At the GGA-PBE level, a Sb dopant on a P site (Sb_P) (3-fold site) in hexagonal MoNiP [P-62m] (1 in every 9 substituted) shows a near-Fermi-level density of states (DOS, window half-width ≈ 0.4 eV) of 0.716 states/eV per atom. According to DFT-LDA, CsRbNaScF6 [F-43m] has a mean atomic volume of 15 Å³ per atom. According to DFT-LDA, a (100) slab of monoclinic Sc2InN3 [C2/m] (thickness t = 4.7 Å) has a work function Φ of 4.6 eV. According to GGA-PBEsol, a N dopant on an O site (N_O) in rutile germanium oxide (1 in every 16 substituted) has a total spin magnetic moment of the cell of 1 Bohr magnetons and a maximum atom-resolved spin moment of 0.593 Bohr magnetons. At the GGA-PBEsol level, a (101) slab of tetragonal Bi2O2Te (bismuth oxytelluride) [I4/mmm] (thickness t = 11.4 Å) shows an E_vac − E_VBM of 4.0 eV. According to PBEsol+D3(BJ), zincblende cadmium(II) telluride [F-43m] has a calculated energy gap of 0.9 eV. As measured, CdTe (F-43m) has a band gap of 1.5 eV (sphalerite, at Γ). At the LAK level, an atomically thin sheet of Sc2SeTe2 (remark: doubtful) shows an electron affinity χ of 4.6 eV. According to GGA-PBEsol, a (11-20) slab of rhombohedral ordered Sn0.5Ge0.5Se0.5Te0.5 [R3m] (thickness t = 8.4 Å) has a calculated E_g^dir of 0.684 eV. According to WC, CoAl3 [P4/mmm] has a near-Fermi-level density of states (DOS, window half-width ≈ 0.4 eV) of 0.476 states/eV per atom. At the r²SCAN level, a neutral Li vacancy defect (Vac_Li) (11-fold site) in rhombohedral Li2Si [R-3m] (supercell size: 24 atoms) shows a near-Fermi-level density of states (DOS, window half-width ≈ 0.4 eV) of 0.172 states/eV per atom. According to GGA-PBE, a (110) slab of tetragonal RhPd [P4/mmm] (thickness t = 9.6 Å) has a near-Fermi-level density of states (DOS, window half-width ≈ 0.2 eV) of 1.835 states/eV per atom. At the GGA-PBEsol level, cubic ordered AlSb0.25As0.75 [P-43m] shows an empirically estimated Vickers hardness of 5.444 GPa, a v_L (polycrystal) of 5.450 km s⁻¹, a transverse acoustic velocity v_T in polycrystalline form of 3.056 km s⁻¹ and a Debye temperature from elastic constants of 348.9 K. According to GGA-PBEsol, a (100) slab of 2H Cu3Al martensite (thickness t = 8.3 Å) has a work function Φ of 4.9 eV. At the GGA-PBEsol level, monoclinic ZrGe2Si3N8 [Pm] shows a relative permittivity ε_r (electronic contribution, averaged over directions) of 5.264 and an orientationally averaged refractive index in the long-wavelength limit of 2.294. At the GGA-PBE level, a (001) slab of monoclinic Ni3In2Sb2 [C2/m] (thickness t = 15.4 Å) shows a near-Fermi-level density of states (DOS, window half-width ≈ 0.2 eV) of 0.578 states/eV per atom. According to DFT-LDA, a (11-20) slab of trigonal CaAlAs [P3m1] (thickness t = 5.9 Å) has an E_vac − E_VBM of 3.8 eV. According to GGA-PBE, a neutral Si vacancy defect (Vac_Si) (site 5 of 5) in trigonal SnSi5 [P31m] (supercell size: 36 atoms) has a calculated energy gap between occupied and unoccupied states of 0.000 eV. According to DFT-LDA, orthorhombic NiAuSn8 [C222] has a near-Fermi-level density of states (DOS, window half-width ≈ 0.2 eV) of 0.425 states/eV per atom. At the GGA-PBEsol level, a (110) slab of tetragonal PbSn4Se5 [I4/mmm] (thickness t = 6.0 Å) shows a mean NN distance of 2.743 Å, a film thickness measured between the outermost atomic centers of 2.892 Å and a shortest nearest-neighbor distance of 2.722 Å. At the PBE+D3(BJ) level, an atomically thin sheet of 3R-molybdenum(IV) selenide (3-layer stack) shows a calculated energy gap of 0.9 eV. When MoSe2 (R3m) is measured, the optical gap is 1.54 eV (nanostructure, 1 layer, photoluminescence). According to GGA-PBEsol, a (001) slab of CaC2-type lanthanum carbide (thickness t = 19.6 Å) has a mean NN distance of 1.717 Å, a film thickness measured between the outermost atomic centers of 17.55 Å and a shortest nearest-neighbor distance of 1.288 Å. At the PBE+D3 level, monoclinic ordered In0.5Ga0.5As0.75P0.25 [Pm] shows an E_mix (ref. InGaP2 and InGaAs2, both Pmc21) of 1.251 meV atom⁻¹. According to RPBE+D3, trigonal CuSi2P3 [P3m1] has a near-Fermi-level density of states (DOS, window half-width ≈ 0.2 eV) of 0.347 states/eV per atom. At the PET-MAD-S 1.6 (machine-learned potential) level, orthorhombic MgPb [Pmma] (remark: doubtful) shows a mean atomic volume of 26 Å³ per atom. According to GGA-PBEsol, a (010) slab of orthorhombic Ga (elemental gallium) [Cmce] (thickness t = 11.5 Å) has a mean NN distance of 2.598 Å, a film thickness measured between the outermost atomic centers of 9.512 Å and a shortest nearest-neighbor distance of 2.548 Å. According to GGA-PBEsol, a (100) slab of tetragonal NbAs (niobium monoarsenide) [I4_1md] (thickness t = 6.9 Å) has a mean NN distance of 2.541 Å, a film thickness measured between the outermost atomic centers of 5.561 Å and a shortest nearest-neighbor distance of 2.466 Å. At the r2SCAN+rVV10+SOC level, a (001) slab of orthorhombic palladium monosilicide (thickness t = 15.2 Å) shows a near-Fermi-level density of states (DOS, window half-width ≈ 0.2 eV) of 0.352 states/eV per atom. At the GGA-PBE level, a Hf dopant on a Zr site (Hf_Zr) (next to 6 C) in tetragonal Zr2CN [P4/mmm] (dopant: Hf, 4.17%) shows a near-Fermi-level density of states (DOS, window half-width ≈ 0.4 eV) of 0.262 states/eV per atom. At the revPBE level, monoclinic VMoCo3Ni [C2] (remark: doubtful) shows an E_mix (ref. VMoNi4 and VMoCo4, both C2/m) of 12.12 meV atom⁻¹. According to GGA-PBE, a neutral In vacancy defect (Vac_In) in rhombohedral ordered In0.5Al1.5O3 [R3] (supercell size: 40 atoms) has an avg. 1NN radial relaxation around the defect (+ outward, − inward) of 0.083 Å and a largest host-atom relaxation distance of 0.270 Å. According to GGA-PBEsol, a (10-10) slab of wurtzite indium(III) antimonide (thickness t = 8.0 Å) has an E_vac − E_VBM of 4.6 eV. In the lab, InSb (F-43m) shows an ionisation energy of 4.8 eV (photoemission threshold). According to WC, HfSnS4 [C2/m] has a near-Fermi-level density of states (DOS, window half-width ≈ 0.2 eV) of 0.094 states/eV per atom.